We ran LDA on rhombohedral ZnHgSSe in R3m, No. 160 (-1.2% uniaxial deformation along [0001]) and found that its energy relative to the unstrained cell is 0.782 meV/atom and its uniaxial stress, positive in tension is -0.912 GPa.
When hexagonal Cr4AlC3 (chromium aluminum carbide) in P6_3/mmc, No. 194 is calculated with GGA-PBE, the lattice constant a is 2.893 Å and the lattice constant c is 22.05 Å.
When tetragonal ThGa2 intermetallic in I4_1/amd, No. 141 (ε_biax = +1.6% in the (001) plane, all other strains zero) is calculated with revTPSS, the calculated band gap is 0.00 eV. As measured, unstrained ThGa2 (Cc type, tetragonal, I41/amd) has a band gap of 0 eV (a metal, no gap).
We ran GGA-PBEsol on KCrH3 in Pm-3m (remark: doubtful) and found that its density of states within about 0.2 eV of the Fermi level is 0.121 states/eV per atom and its spin polarisation near the Fermi level is 92.07 %.
We ran MACE-MPA-0 (machine-learned potential) on zincblende magnesium telluride and found that its volume is 34.1 Å³ per atom. When MgTe (P63mc) is measured, the volume is 32.42 Å³/atom (diffraction).
When CuAlSSe in R3m is calculated with r²SCAN (remark: doubtful), the mean electron effective mass is 0.20 electron masses.
We ran GGA-PBEsol on Ca2ZnO2Cl2 in I4/mmm and found that its density is 3.672 g/cm³, its mean distance to the nearest neighbour is 2.313 Å, its lattice constant a is 3.947 Å, its lattice constant c is 14.42 Å and its mean distance from the Zn site to its 4 nearest neighbours is 1.974 Å.
We ran LDA on orthorhombic Ca3GeS in Pnma, No. 62 and found that its volume is 26.5 Å³ per atom.
We ran GGA-PBE on tetragonal Ba2SnMnO6 (barium tin manganese oxide) in P4/mmm, No. 123 (remark: not the ground state) and found that its density is 6.765 g/cm³, its mean distance to the nearest neighbour is 2.156 Å, its lattice constant a is 5.717 Å, its lattice constant c is 4.088 Å and its mean distance from the Sn site to its 6 nearest neighbours is 2.082 Å.
When rhombohedral BaTiS3 (barium titanium trisulfide) in R3m, No. 160 is calculated with LDA, the lowest optical phonon at the zone centre (negative if imaginary) is 64.31 cm⁻¹.
When tungstenite (tungsten(IV) sulfide) in P6_3/mmc, No. 194 is calculated with rev-vdW-DF2, the density is 7.634 g/cm³, the mean distance to the nearest neighbour is 2.416 Å, the lattice constant a is 3.170 Å, the lattice constant c is 12.39 Å and the mean distance from the S site to its 3 nearest neighbours is 2.416 Å. In experiments on it, the density is 7.5 g/cm³ (hexagonal, 298 K) and a = 3.154, c = 12.362 Å (tungstenite).
When C54-titanium disilicide ((001)-plane biaxial strain: -1.2%) is calculated with GGA-PBE, the density of states within about 0.2 eV of the Fermi level is 0.371 states/eV per atom, the energy relative to the unstrained cell is 4.133 meV/atom and the mean in-plane stress, positive in tension is -4.155 GPa.
We ran LDA on BaSrTi2S6 in P-6m2 (remark: doubtful) and found that its density of states within about 0.2 eV of the Fermi level is 0.245 states/eV per atom.
We ran Stillinger-Weber (force field) on trigonal ordered Cd0.5Zn0.5S in P3m1, No. 156 ((11-20)-plane biaxial strain: -2%) (remark: without LO-TO splitting) and found that its highest zone-center phonon frequency is 470 cm⁻¹.
We ran GGA-PBE on tetragonal ordered Hf0.5Zr0.5N in P4/nmm, No. 129 ((001)-plane biaxial strain: +1%) and found that its density of states within about 0.2 eV of the Fermi level is 0.315 states/eV per atom, its energy relative to the unstrained cell is 4.231 meV/atom and its mean in-plane stress, positive in tension is 5.657 GPa.
We ran HSE on Cs2LiSbI6 in Fm-3m and found that its calculated smallest direct gap is 2.737 eV.
We ran GGA-PBEsol on tetragonal TaK2SbO6 in P4/mmm, No. 123 (+2% uniaxial deformation along [110]) and found that its energy relative to the unstrained cell is 4.153 meV/atom and its uniaxial stress, positive in tension is 5.458 GPa.
We ran PET-OMAD-S (machine-learned potential) on InS in I4/mcm and found that its formation energy is -0.45 eV per atom. In experiments on InS (Pnnm), the formation enthalpy is -133.9 kJ/mol (298 K).
We ran GGA-PBEsol on tetragonal Ba2FeNbO6 (barium ferroniobate) in P4/mmm, No. 123 and found that its formation energy is -2.60 eV per atom.
When B2 AuMg in Pm-3m, No. 221 ((111)-plane biaxial strain: +3%) is calculated with r²SCAN, the lowest optical phonon at the zone centre (negative if imaginary) is 162.8 cm⁻¹.
When InP (indium monophosphide) (+1.6% uniaxial deformation along [001]) is calculated with PET-OMat-S+D3(BJ) (machine-learned potential) (remark: without LO-TO splitting), the highest zone-center phonon frequency is 296 cm⁻¹. In the lab, unstrained InP (zinc blende (B3), F-43m) shows a highest zone-centre phonon of 306.9 cm⁻¹ (confocal micro-Raman).
We ran PET-OMAD-S (machine-learned potential) on GaB2N3 in Imm2 and found that its volume is 7.4 Å³ per atom.
We ran RPBE on CdHgSSe in P3m1 and found that its lowest optical phonon at the zone centre (negative if imaginary) is 28.31 cm⁻¹.
We ran GGA-PBEsol on tetragonal Fe2Mn3 intermetallic in I4/mmm, No. 139 (remark: not the ground state) and found that its net magnetic moment is 1.42 μB per atom.